Calculated properties

With PBE+D3, we obtain for the magnesium zinc oxide Mg5Zn2O7 (C2/m, No. 12) a directional harmonic mean hole mass ⟨1/m_h*⟩⁻¹ of 1.540 m_0.
With PBEsol+D3, we obtain for the Cl_O defect (site 2 of 2) in strontium calcium gold oxide SrCaAu4O8 (I-4, No. 82) (6.25% Cl-doped) (remark: doubtful: the moment doesn't fit the electron count, so bands are partly filled on this k-mesh) a total spin moment m_s of the cell of 0.804 μ_B and a largest atomic spin magnetic moment of 0.170 μ_B.
Calculations on Ti3CN2 (001) (Immm, No. 71) (4.5 Å thick layer) with PBEsol yield a surface energy σ of 3.11 J m-2.
With PBEsol, we obtain for the V_Cu[0] defect in Cu-Al compound Cu2Al3 (P-1, No. 2) (supercell of 35 atoms) a N(E) within ~0.4 eV of E_F of 0.336 states/eV per atom.
With PBE, we obtain for an ultrathin sheet of rhombohedral Bi2Se3 (R-3m, No. 166) (number of layers: 3) a theoretical band-gap energy of 0.40 eV. Experiment gives Bi2Se3 (tetradymite-type layered, R-3m) an optical gap of 0.82 eV (few layers, film, 2 layers, optical absorption).
Calculations on the As_Te defect in Hf2SSe2Te (P3m1, No. 156) (1 out of 4) with LDA (remark: doubtful: the average over energy may be far from the value at the Fermi level itself, and can even change the other way) yield a N(E) within ~0.4 eV of E_F of 0.208 states/eV per atom.
Calculations on FeB-type TiSi (001) (Pnma, No. 62) (9.9 Å thick layer) with r²SCAN yield a WF of 4.12 eV.
With MS2, we obtain for the O_N defect (site 1 of 4) in hafnium titanium nitride HfTi2N3 (P-3m1, No. 164) (16.7% O-doped) a N(E) within ~0.4 eV of E_F of 0.398 states/eV per atom.
With HSE06, we obtain for KAlTi2O6 (Amm2) a theoretical minimum direct band gap of 4.801 eV.
Calculations on the (010) face of gallium aluminum selenide GaAlSe3 (Cm, No. 8) (7.6 Å thick layer) with PBEsol yield a theoretical band-gap energy of 0.97 eV.
With PBE, we obtain for LiAg3I4 (P-43m) a theoretical maximum bandgap in the neighbourhood of the Fermi energy of 1.936 eV and a theoretical occupied-unoccupied gap of 1.936 eV.
With PBE, we obtain for the (11-20) surface of Al2NP (P3m1) (7.0 Å film) a surface energy σ of 0.36 J m-2.
With HSE06, we obtain for AlBN2 (11-20) (P3m1, No. 156) (7.1 Å thick layer) a theoretical band-gap energy of 3.58 eV.
With PBEsol, we obtain for KMo2AgC2 (P-6m2) (remark: without LO-TO splitting) an ω_max(Γ) of 623 cm-1.
With PBEsol, we obtain for the (11-20) surface of InGa2Al2P5 (R3m) (3.9 Å film) a surface energy σ of 0.69 J m-2.
Calculations on the V_S[0] defect (next to 3 Sn) in tungsten tin sulfide WSn3S8 (R-3m, No. 166) (24-atom simulation cell, with respect to the elemental phases) with PET-MAD-S 1.6 (machine-learned potential) yield a formation energy of 0.47 eV.